rVV10 run on HfZrVTe6 (space group Cm), spins alternating (010) planes (remark: doubtful) finished: energy difference E − EFM (reference initialized as FM) = 5.56 meV per V atom
r2SCANh run on trigonal Pb5SnS3Te3 (space group P3m1) finished: calculated band gap = 0.96 eV
rVV10 run on tetragonal pentaerythritol (C5H12O4) finished: mean atomic volume = 7.3 Å3/atom [experiment: volume 7.49 Å³/atom (15 K, diffraction)]
DFT (PBEsol) run on monoclinic Nb2O5 (space group C2/m), +3.38% shear, axes [100] and [010] finished: directionally averaged hole effective mass (harmonic mean) = 1.170 m0, total energy per atom referenced to zero strain = 2.220 meV per atom, shearing stress (τ) = 1.198 GPa
HSE06 hybrid DFT run on GdCuO2 (space group R-3m) finished: net magnetic moment μ = 1.75 μ_B/atom
PBE0-1/3 run on NaScAs2O7 (space group C2), +1% biaxial strain in the (001) plane finished: calculated band gap = 7.38 eV
DFT (PBEsol) run on orthorhombic Ca3Cu2O5 (space group Immm) finished: E_form = -2.11 eV atom⁻¹
DFT-LDA run on monoclinic Y2Re2CSi2 (space group C2/m), at p = 12 GPa finished: electronic DOS in a window of about ±0.2 eV centered on the Fermi energy = 0.519 states/eV per atom
DFT (PBEsol) run on tetragonal LaCoBi2 (space group P4/nmm) finished: calculated band gap = 0.00 eV
r2SCAN meta-GGA run on B1 CdO, (001) biaxial strain, ε = -1% finished: ρ_calc = 8.263 g cm⁻³, average nearest-neighbor distance = 2.329 angstrom, shortest O–X distance (X in the first shell) = 2.329 angstrom, longest O–X distance (X = first-shell neighbor) = 2.378 angstrom, strain along the (001) plane normal = 1.052 % [experiment: unstrained CdO (cubic, Fm-3m): density 8150 kg/m³ (298 K)]
DFT (PBEsol) run on orthorhombic MoCo5 (space group Cmmm), (100) biaxial strain, ε = +1.5% finished: mean atomic volume = 11.0 Å3/atom
SCAN run on trigonal Bi2SiN2O2 (space group P-3m1) finished: optical absorption threshold at 10 per micron = 2.466 eV, reflectance at 589 nm = 24.95 %, index of refraction at 589 nm = 2.967, optical constant k at λ = 589 nm = 0.275, index of refraction at 193 nm = 1.864, optical constant k at λ = 193 nm = 1.914